First-principles data

the (010) Ta<sub>2</sub>O<sub>5</sub> surface (Pmmn) (6.5 Å thin film) was studied in PBEsol, where its computed band gap equals 1.9 eV. As measured, bulk Ta2O5 (Amm2) has a band gap of 4.0 eV (powder, diffuse reflectance).

Within PBE, the (110) body-centered cubic Ta surface (4.6 Å thin film) (remark: doubtful: it includes the strain energy of another functional's geometry) is found to have a surface energy of 2.4 J/m2. When Ta (bcc, Im-3m) is measured, the mean surface energy is 2.9 J/m² (value for 0 K).